{"formula": "ordered Ta0.5Nb0.5C", "sg": "R-3m", "case": "+1.2% biaxial strain in the (0001) plane", "xc": "PET-OMAD-S (machine-learned potential)", "total energy per atom referenced to zero strain [meV/atom]": 3.970, "average in-plane stress (tensile positive) [GPa]": 4.809}
{"formula": "rutile (TiO2)", "case": "-0.75% biaxial strain in the (001) plane", "xc": "GW (G0W0 from PBE)", "theoretical minimum vertical band gap [eV]": 3.242, "observed": "unstrained TiO2 (rutile, P42/mnm): smallest direct gap 3.2 eV"}
{"formula": "Sc-Ti-Cu compound ScTiCu2", "sg": "Pm", "case": "on the lattice of ScZrCu2", "xc": "DFT (PBE)", "N(E) within ~0.2 eV of EF [states/eV per atom]": 1.008, "average electron speed at the Fermi level [10⁵ m/s]": 1.737}
{"formula": "Cl2 Hf1 P2 Zr1", "case": "atomically thin sheet", "xc": "MS2", "remark": "doubtful", "ionisation energy [eV]": 6.93}
{"formula": "ordered Cd0.5Zn0.5O", "sg": "P3m1", "case": "-2% biaxial strain in the (0001) plane", "xc": "PET-OMat-S (machine-learned potential)", "total energy per atom referenced to zero strain [meV/atom]": 5.414, "average in-plane stress (tensile positive) [GPa]": -2.975}
{"formula": "CdI2-type PtSe2", "case": "+1.5% shear strain between [1-100] and [0001]", "xc": "PBE+D3(BJ)", "remark": "without LO-TO splitting", "highest phonon wavenumber at q = 0 (without LO–TO splitting) [cm^-1]": 217}
{"formula": "copper indium oxide CuInO2", "sg": "P-6m2", "xc": "PW91", "N(E) within ~0.2 eV of EF [states/eV per atom]": 0.451, "average electron speed at the Fermi level [10⁵ m/s]": 2.591, "spin polarization around the Fermi energy [%]": -52.15, "largest atomic spin magnetic moment [μB]": 0.196}
{"formula": "Zr-Sc-Au-Ga compound ZrScAuGa", "sg": "F-43m", "xc": "DFT (r2SCAN)", "N(E) within ~0.2 eV of EF [states/eV per atom]": 1.293, "average electron speed at the Fermi level [10⁵ m/s]": 2.077}
{"formula": "lead tin titanium oxide Pb2SnTiO6", "sg": "R3m", "xc": "DFT (PBEsol)", "theoretical energy band gap [eV]": 2.57}
{"formula": "tin chromium tungsten telluride Sn2CrWTe6", "case": "atomically thin sheet", "xc": "DFT (PBEsol)", "mean nearest-neighbour (NN) spacing [Å]": 2.739, "distance between the outermost atomic planes [Å]": 3.440, "lattice parameter a [Å]": 6.978, "⟨dNN⟩ (Sn site, 4-fold coordination) [Å]": 2.825}
{"formula": "Zn6SeTe5", "sg": "P3m1", "case": "-2% uniaxial strain along [1-100]", "xc": "DFT (r2SCAN)", "harmonic mean of the directional hole effective masses [m0]": 0.291}
{"formula": "CrFeO3", "sg": "R-3", "case": "-1.2% uniaxial strain along [0001]", "xc": "rigid-ion Morse (force field)", "V/N [Å3/atom]": 9.6}
{"formula": "Fe-Co-Pd-Ni compound FeCo3PdNi3", "sg": "P-4m2", "xc": "EAM (force field)", "compression modulus [GPa]": 161}
{"formula": "Ge1 Mg2 O6 Ti1", "sg": "R3", "case": "at 10 GPa", "xc": "DFT (PBE)", "electron effective mass m* [m0]": 1.48}
{"formula": "bcc Fe", "sg": "Im-3m", "case": "-2.4% uniaxial strain along [001]", "xc": "DFT (PBEsol)", "N(E) within ~0.2 eV of EF [states/eV per atom]": 0.956, "average electron speed at the Fermi level [10⁵ m/s]": 4.174, "spin polarization around the Fermi energy [%]": 43.44, "largest atomic spin magnetic moment [μB]": 2.074, "total energy per atom referenced to zero strain [meV/atom]": 5.069, "longitudinal stress in uniaxial tension (+) or compression (−) [GPa]": -5.869, "observed": "unstrained Fe (Im-3m): ordered moment 2.2 μB (for Fe, by neutron scattering)"}
{"formula": "ordered FeSe0.5S0.5", "sg": "Pmc21", "xc": "DFT (PBEsol)", "theoretical energy band gap [eV]": 0.00}
{"formula": "magnesium copper zinc oxide MgCuZn4O6", "sg": "P3m1", "case": "at 8 GPa", "xc": "CHGNet 0.3.0 (machine-learned potential)", "V/N [Å3/atom]": 11.6}
{"formula": "GaBAsSb", "sg": "R3m", "xc": "DFT (LDA)", "V/N [Å3/atom]": 19.1}
{"formula": "LaZn3Si2", "sg": "P6/mmm", "xc": "DFT (PBE)", "compression modulus [GPa]": 76}
{"formula": "magnesium gallium aluminum oxide Mg2GaAl3O8", "sg": "Cm", "case": "+1.5% uniaxial strain along [010]", "xc": "mBJ", "harmonic mean of the directional hole effective masses [m0]": 1.797}
{"formula": "PdV2O4", "sg": "Imma", "xc": "DFT (r2SCAN)", "largest atomic spin magnetic moment [μB]": 2.000}
{"formula": "K1 Sb1 Se2", "sg": "P2/c", "xc": "DFT (r2SCAN)", "remark": "doubtful: it includes the strain energy of another functional's geometry", "E_f [eV/atom]": -0.81}
{"formula": "GeSe", "sg": "P63/mmc", "xc": "rev-vdW-DF2", "remark": "doubtful", "ρ [g cm⁻³]": 5.485, "observed": "GeSe (orthorhombic, Pnma): density 5.56 g/cm³"}
{"formula": "Ag-Ni-Sn compound Ag2NiSn", "sg": "F-43m", "xc": "rSCAN", "N(E) within ~0.2 eV of EF [states/eV per atom]": 0.391, "average electron speed at the Fermi level [10⁵ m/s]": 8.589}